1. orthorhombic Ta3W2Si3 [Imm2]: PET-OMat-S (machine-learned potential) enthalpy of formation -0.03 eV/atom
2. Mg4Sb2S [I4/mmm]: HSE06 enthalpy of formation -0.62 eV/atom
3. monoclinic Pb2LaBiO6 [C2/m]: WC (remark: doubtful: it includes the strain energy of another functional's geometry) enthalpy of formation -1.62 eV/atom
4. monoclinic Ta2Nb2C3 [C2/m]: GGA-PBEsol enthalpy of formation -0.69 eV/atom
5. orthorhombic ScGa2YN4 [Pmm2]: GGA-PBEsol enthalpy of formation -1.00 eV/atom
6. Sc5GeS4 [I4/m]: GGA-PBEsol enthalpy of formation -1.79 eV/atom
7. orthorhombic Hf3NbMn4 [Pmmm]: r²SCAN (remark: doubtful: it includes the strain energy of another functional's geometry) enthalpy of formation 0.04 eV/atom
8. Ti3Ru4Ni2Al3 [P-3m1], P-3m1 order with 33% unlike pairs: LAK (remark: doubtful: it includes the strain energy of another functional's geometry) enthalpy of formation -0.83 eV/atom
9. tetragonal TiIrRhAl [I-4m2]: r²SCAN enthalpy of formation -1.09 eV/atom
10. orthorhombic Li3Y3Pd2PtSi3 [Imm2]: revTPSS (remark: doubtful: it includes the strain energy of another functional's geometry) enthalpy of formation -0.75 eV/atom
11. orthorhombic Mo4Co2NiPt [Pmm2]: r²SCAN enthalpy of formation 0.02 eV/atom
12. monoclinic Pd2Co8Ni [C2/m]: PET-OMat-S (machine-learned potential) enthalpy of formation 0.04 eV/atom
13. hexagonal NiSe2 [P63/mmc]: r2SCAN+rVV10 enthalpy of formation -0.15 eV/atom; vs experimental value: NiSe2 (Pa-3): formation enthalpy -109 kJ/mol (give or take 0.044, at 298 K)
14. tetragonal Pt2Ag [I4/mmm]: rMS-RPBEl enthalpy of formation 0.04 eV/atom
15. MoRu3Co2 [P-6m2]: mBEEF (remark: doubtful) enthalpy of formation 0.18 eV/atom
16. Al2Ni [I4/mcm]: rSCAN (remark: doubtful: it includes the strain energy of another functional's geometry) enthalpy of formation -0.48 eV/atom